[DFT-LDA] Ba2TiTaO6 (Fm-3m): volume per atom = 12.8 Å³ per atom
[r2SCAN meta-GGA] SrB2Te4 (Cccm): crystallographic density D_x = 5.087 g/cm3, mean nearest-neighbour distance = 2.449 Å, unit-cell edge length a = 6.106 Å, cell parameter along the b axis = 11.49 Å, c lattice constant = 11.53 Å, mean distance between the tellurium site and the 2 closest atoms = 2.290 Å
[PET-OMAD-S+D3(BJ) (machine-learned potential)] Ti2Sn3S7Se3 (P3m1): volume per atom = 20.3 Å³ per atom
[r2SCAN meta-GGA] Nb2Ni (I4/mcm): volume per atom = 15.6 Å³ per atom
[r2SCAN meta-GGA] B4AsP3 (Cm): electron effective mass = 0.34 m_0
[evGW0@r2SCAN] YScIn2N4 (Pmm2), -1% uniaxial strain along [001]: calculated energy gap = 2.41 eV
[DFT (PBEsol)] CaC2-type barium dioxide, -2% uniaxial strain along [100]: softest optical mode frequency at q = 0 (negative if unstable) = 167.0 1/cm
[PET-OMat-S+D3(BJ) (machine-learned potential)] BeO (P63/m), at 1.5 GPa: lattice thermal conductivity at room temperature, averaged over x, y and z = 95.82 W/(m·K), basal-plane (⊥ c) lattice thermal conductivity at room temperature = 63.07 W/(m·K), lattice contribution to the c-axis thermal conductivity at room temperature = 161.3 W/(m·K), isotopically pure lattice thermal conductivity κ_pure at room temperature, averaged over x, y and z = 96.14 W/(m·K) [observed: BeO (P63mc) at ambient pressure: thermal conductivity = 270 W/(m K) (ceramic, 298 to 573 K), thermal conductivity = 240 W/(m K) (298 K); BeO (bromellite, P63mc) at ambient pressure: thermal conductivity = 370 W/(m K) (in the basal plane)]
[DD-RSH-CAM] ZrIrSb (F-43m): calculated energy gap = 1.89 eV [observed: optical gap = 1.9 eV (diffuse reflectance)]
[r2SCAN+rVV10] YSc2Al3N6 (P-3m1): E_form = -1.67 eV/atom
[r2SCAN meta-GGA] CaFeOS (Cmc2_1), on the lattice of CaCoOS: maximum zone-centre phonon frequency ω_max of the modelled cell = 680.6 1/cm, largest single-site spin moment (m_max) = 3.068 Bohr magnetons
[PET-OMat-S (machine-learned potential)] PdRh2 (I4/mmm): C44 = 119.2 GPa, polycrystalline Poisson's ratio ν (Hill average) = 0.298, longitudinal wave speed c_L in a polycrystal = 5.348 km s⁻¹, shear sound speed (polycrystalline) = 2.870 km s⁻¹, Debye temperature from elastic wave velocities = 391.6 K
[SCAN] LiHfRhSn (F-43m): volume per atom = 16.1 Å³ per atom
[MACE-MPA-0 (machine-learned potential)] Ba3MgO4 (Cmmm): Voigt–Reuss–Hill shear modulus = 30.60 GPa, E_VRH = 77.61 GPa, polycrystalline Poisson's ratio ν (Hill average) = 0.268, longitudinal wave speed c_L in a polycrystal = 4.257 km s⁻¹, shear sound speed (polycrystalline) = 2.396 km s⁻¹, Debye temperature from elastic wave velocities = 295.0 K
[r2SCAN meta-GGA] CoNiGeSi3 (R3m), -0.8% uniaxial strain along [0001] (remark: without LO-TO splitting): ω_max(Γ) = 392 1/cm
[HSE06 hybrid DFT] NbV4W (F-43m): softest optical mode frequency at q = 0 (negative if unstable) = 171.6 1/cm
[DFT-LDA] Zr3CdC (Pm-3m), on the lattice of Zr3InC: N(E) within ~0.2 eV of E_F = 0.529 states/eV per atom
[MVS] ordered TaSnS3.5Se0.5 (P3m1), +0.75% uniaxial strain along [11-20]: N(E) within ~0.4 eV of E_F = 0.284 states/eV per atom
[PET-OMat-S (machine-learned potential)] ZnAl4Sb4S (R3m): volume per atom = 28.4 Å³ per atom
[DFT (PBEsol)] ordered ZrIn0.5Al0.5 (P4/mmm): C13 = 73.72 GPa, C33 = 172.6 GPa, C44 = 84.95 GPa, polycrystalline Poisson's ratio ν (Hill average) = 0.278, longitudinal wave speed c_L in a polycrystal = 5.196 km s⁻¹, shear sound speed (polycrystalline) = 2.883 km s⁻¹
[HSE06 hybrid DFT] Pd2Cu2Sn (I4mm): calculated energy gap = 0.00 eV
[DFT-LDA] Co2AgGa2 (P-3m1): N(E) within ~0.2 eV of E_F = 0.777 states/eV per atom, largest single-site spin moment (m_max) = 0.000 Bohr magnetons
[HSE06 hybrid DFT] Hf2CN4 (P-3m1): volume per atom = 12.1 Å³ per atom
[DFT-LDA] In4Ga2P3As3 (P3m1): C44 = 30.14 GPa, polycrystalline Poisson's ratio ν (Hill average) = 0.286, empirically estimated Vickers hardness = 5.100 GPa, longitudinal wave speed c_L in a polycrystal = 4.664 km s⁻¹, shear sound speed (polycrystalline) = 2.553 km s⁻¹, Debye temperature from elastic wave velocities = 291.9 K
[LAK] Ca3Ag2Zn (Cmmm): calculated energy gap = 0.00 eV
[SCAN] TiO3 (P6_3/mmc): N(E) within ~0.2 eV of E_F = 0.154 states/eV per atom
[N12] Cs2AgAuTe2 (P-6m2): C44 = 10.11 GPa, polycrystalline Poisson's ratio ν (Hill average) = 0.265, longitudinal wave speed c_L in a polycrystal = 2.658 km s⁻¹, shear sound speed (polycrystalline) = 1.502 km s⁻¹, Debye temperature from elastic wave velocities = 149.2 K
[r2SCAN meta-GGA] KInCl4 (I-4) (remark: doubtful): c lattice constant = 6.024 Å
[r2SCAN meta-GGA] HfSSe (Pnma): Debye temperature from elastic wave velocities = 271.5 K
[revM06] KLaTl2I6 (R3) (remark: doubtful: it relaxed to a cell whose proportions differ from the given one's by over 8%): volume per atom = 48.6 Å³ per atom
[r2SCAN meta-GGA] Hf4AlPb (I422): softest optical mode frequency at q = 0 (negative if unstable) = 59.45 1/cm
[HSE12s] CuIn3N2S2 (P-4m2): calculated smallest direct gap = 0.177 eV, Voigt–Reuss–Hill shear modulus = 38.95 GPa, E_VRH = 103.5 GPa, C11 = 173.7 GPa, C12 = 50.34 GPa, C13 = 84.83 GPa